First-principles data

[GAM] Ba2SrMg2As4 in C2/m: volume = 30.1 Å^3/atom
[PET-OMAD-S (machine-learned potential)] ZnPbSn2P3Sb in P1, under biaxial strain of +0.5% in the (100) plane: volume = 26.7 Å^3/atom
[r²SCAN] fluorite TiO2 in Fm-3m: volume = 9.2 Å^3/atom [observed: TiO2 (P42/mnm): volume 10.39 Å³/atom (300 K, diffraction)]
[Stillinger-Weber (force field)] CdSe in P42/mnm: volume = 30.1 Å^3/atom [observed: CdSe (P63mc): volume 28.05 Å³/atom (diffraction)]
[HSE06] Si6GeCSn4 in C2: volume = 22.6 Å^3/atom
[r²SCAN] CoPdNi4 in P2/m: volume = 11.4 Å^3/atom
[PET-OMAD-S (machine-learned potential)] Sc2TeSe in P-6m2: volume = 22.1 Å^3/atom
[HSE06] C11b Ti2Pd, under biaxial strain of -1.5% in the (110) plane: volume = 15.6 Å^3/atom [observed: unstrained Ti2Pd (I4/mmm): volume 16.00 Å³/atom (diffraction)]
[r²SCAN] LaIrPt in P-6m2: volume = 22.5 Å^3/atom
[r2SCAN-L] Cu2NiPt in P4/mmm: volume = 12.5 Å^3/atom
[rev-vdW-DF2] BaLaCu4 in P6/mmm: volume = 22.4 Å^3/atom
[r2SCAN+D3(BJ)-ATM] Rb2NbSeBr5 in I4mm: volume = 32.2 Å^3/atom
[r²SCAN] NaICl2 in P63/mmc: volume = 32.1 Å^3/atom
[HSE06] Sc2PN in P4/mmm: volume = 15.2 Å^3/atom
[HSE06] MgCd2ZnSO3 in Pm, -0.8% uniaxial strain along [010]: volume = 15.8 Å^3/atom
[PBEsol] BaCu2SiSe2Te2 in C2: volume = 26.3 Å^3/atom
[optPBE-vdW] RuCuBi2O6 in R3 (remark: not the ground state; doubtful): volume = 13.7 Å^3/atom
[PET-OMAD-S (machine-learned potential)] Cs2BaSrBi2 in P-4m2: volume = 50.8 Å^3/atom
[r2SCAN+rVV10] WTe2 in C2/m: volume = 26.5 Å^3/atom
[BEEF-vdW] TaWNb8 in P-1: volume = 18.0 Å^3/atom
[PBE0-1/3+SOC] HfTi2Pt4P4 in I-42m: volume = 17.8 Å^3/atom
[HSE06] chalcopyrite AgFeSe2: volume = 24.6 Å^3/atom
[MS-PBEl] Zr5Li in P4/mmm: volume = 22.4 Å^3/atom
[MACE-MPA-0 (machine-learned potential)] BaAuZn2 in R-3m: volume = 26.0 Å^3/atom